We ran r²SCAN on CdSiN$_2$ [I$\bar{4}$2d, tetragonal] (remark: without LO-TO splitting) and found that its top optical phonon is 921 cm-1.
We ran PET-MAD-S 1.6 (machine-learned potential) on zinc-blende Si$_{0.5}$Ge$_{0.5}$ (+1.2% (110) biaxial strain) (remark: without LO-TO splitting) and found that its top optical phonon is 406 cm-1. When Si0.5Ge0.5 (diamond-type random alloy, Fd-3m) is measured, the highest zone-centre phonon is 490 cm⁻¹ (film, 300 K, Raman scattering).
When FeSi2 [Fm-3m] is calculated with GGA-PBEsol (remark: without LO-TO splitting), the top optical phonon is 329 cm-1.
When Na$_3$InI$_2$Cl$_4$ [P$\bar{1}$, triclinic] is calculated with HSE06 (remark: without LO-TO splitting), the top optical phonon is 227 cm-1.